B11 TiAu, Na incorporated on the Ti sublattice, site fraction 1/16 | DFT-r2SCAN | lattice parameter a: 3.356 Å | unit cell dimension c: 6.043 Å | average bond length at the dopant site (14 nearest neighbors): 3.030 Å | relative change in volume per atom: 1.107 %
CrMn3Te8 (chromium manganese telluride) [R-3m, No. 166] | rVV10 | lattice parameter a: 7.712 Å | unit cell dimension c: 19.10 Å | ρ_calc: 6.267 g cm⁻³ | ⟨d_NN⟩: 2.713 Å | mean interlayer distance: 6.367 Å
La6IrP2Se3 [P-1, No. 2], Te incorporated on the Se sublattice (site 2 of 2), site fraction 1/9 | DFT-r2SCAN | lattice parameter a: 4.281 Å | unit cell dimension b: 8.775 Å | unit cell dimension c: 9.639 Å | average bond length at the dopant site (6 nearest neighbors): 3.223 Å | relative change in volume per atom: 1.124 %
RbK5P2 [P3m1] | DFT-r2SCAN | lattice parameter a: 5.700 Å | unit cell dimension c: 10.19 Å
wolframite-type ScTaO4, Ir incorporated on the Ta sublattice, 12.5% Ir-doped | DFT-HSE06 | lattice parameter a: 4.789 Å | unit cell dimension b: 5.675 Å | unit cell dimension c: 5.114 Å | average bond length at the dopant site (6 nearest neighbors): 1.963 Å | relative change in volume per atom: -0.350 %
In2Al5Sb7 (indium aluminum antimonide) [Imm2, No. 44], Sn incorporated on the Sb sublattice (site 1 of 4), site fraction 1/14 | DFT-r2SCAN | lattice parameter a: 4.380 Å | unit cell dimension b: 31.21 Å | unit cell dimension c: 6.345 Å | average bond length at the dopant site (4 nearest neighbors): 2.733 Å | relative change in volume per atom: 0.076 %
MgCdZn2S4 (magnesium cadmium zinc sulfide) [P3m1, No. 156], Al incorporated on the Cd sublattice, site fraction 1/4 | DFT-r2SCAN | lattice parameter a: 3.937 Å | unit cell dimension c: 12.89 Å | average bond length at the dopant site (4 nearest neighbors): 2.282 Å | relative change in volume per atom: -0.453 %
Sc2MnS4 (scandium manganese sulfide) [Fd-3m, No. 227] | DFT-r2SCAN (remark: not the ground state) | lattice parameter a: 10.61 Å [observed: a = 10.621 Å (295 K, X-ray powder diffraction)]
Ti3Nb2W2N7 (titanium niobium tungsten nitride) [P3m1, No. 156], Pb incorporated on the W sublattice (site 2 of 2), 25% Pb-doped | DFT-r2SCAN | lattice parameter a: 2.921 Å | unit cell dimension c: 20.25 Å | relative change in volume per atom: 5.272 %
TaW3Se6Te2 [P-6m2] | r2SCAN+rVV10 | lattice parameter a: 3.395 Å | unit cell dimension c: 26.73 Å
CoPt2Ni4 intermetallic [P-1, No. 2] | DFT-PBEsol | lattice parameter a: 2.615 Å | unit cell dimension b: 4.428 Å | unit cell dimension c: 7.572 Å | ρ_calc: 13.60 g cm⁻³ | ⟨d_NN⟩: 2.485 Å | mean bond length at the Co site for 12-fold coordination: 2.606 Å
WMoS3Se, In substituting for W in a sheet, 1 in 6 | DFT-PBEsol | lattice parameter a: 3.218 Å | unit cell dimension b: 5.584 Å | thickness between the outermost atoms: 3.336 Å | average bond length at the dopant site (6 nearest neighbors): 2.621 Å | ΔA_atom/A_atom: 2.966 %
Ag5Se2S [Imm2, No. 44] | DFT-PBEsol | lattice parameter a: 4.378 Å | unit cell dimension b: 12.39 Å | unit cell dimension c: 6.105 Å | ρ_calc: 7.312 g cm⁻³ | ⟨d_NN⟩: 2.583 Å | smallest interatomic separation: 2.463 Å
Rb2PtBr2I4 [I4/mmm, No. 139], Se incorporated on the Br sublattice, site fraction 1/8 | DFT-r2SCAN | lattice parameter a: 7.954 Å | unit cell dimension c: 10.84 Å | mean distance between the dopant and the closest atom: 2.436 Å | relative change in volume per atom: -0.502 %
Sc2InGaN4 (scandium indium gallium nitride) [Pmmm, No. 47], As incorporated on the N sublattice (next to 2 Ga and 4 Sc), site fraction 1/16 | DFT-r2SCAN | lattice parameter a: 3.237 Å | unit cell dimension b: 4.529 Å | unit cell dimension c: 6.461 Å | average bond length at the dopant site (6 nearest neighbors): 2.445 Å | relative change in volume per atom: 5.207 %
Mo2BC [Cmcm, No. 63] | DFT-r2SCAN | lattice parameter a: 3.096 Å | unit cell dimension b: 17.41 Å | unit cell dimension c: 3.066 Å | ρ_calc: 8.629 g cm⁻³ | ⟨d_NN⟩: 2.037 Å | smallest interatomic separation: 1.824 Å [observed: density 8.74 g/cm³ (from unit cell)]
UCo intermetallic [I213, No. 199] | DFT-r2SCAN | lattice parameter a: 6.260 Å [observed: a = 6.353 Å (Ba)]
HfRu3C (hafnium ruthenium carbide) [Pm-3m, No. 221], B incorporated on the C sublattice, site fraction 1/8 | DFT-r2SCAN | lattice parameter a: 4.063 Å | average bond length at the dopant site (6 nearest neighbors): 2.059 Å | relative change in volume per atom: 0.275 %
Au3InSnBi intermetallic [R3, No. 146] | DFT-r2SCAN | lattice parameter a: 6.585 Å | unit cell dimension c: 11.18 Å
L10 NiPt, Mo incorporated on the Pt sublattice, site fraction 1/16 | DFT-r2SCAN | lattice parameter a: 2.704 Å | unit cell dimension c: 3.573 Å | average bond length at the dopant site (12 nearest neighbors): 2.614 Å | relative change in volume per atom: -0.419 %
BaMgIn3 [I4mm] | DFT-r2SCAN | lattice parameter a: 4.848 Å | unit cell dimension c: 12.58 Å
YZr2Co9 intermetallic [R3m, No. 160] | DFT-PBEsol | lattice parameter a: 4.775 Å | unit cell dimension c: 23.84 Å
La2Si2O7 [P1, No. 1], F incorporated on the O sublattice (site 11 of 14), site fraction 1/28 | DFT-r2SCAN | lattice parameter a: 6.806 Å | unit cell dimension b: 6.992 Å | unit cell dimension c: 7.049 Å | mean distance between the dopant and the closest atom: 1.636 Å | relative change in volume per atom: 0.876 %
Cu3SbSe4 [P-43m, No. 215], Sn incorporated on the Sb sublattice, site fraction 1/4 | DFT-r2SCAN | lattice parameter a: 5.650 Å | average bond length at the dopant site (4 nearest neighbors): 2.587 Å | relative change in volume per atom: -0.401 %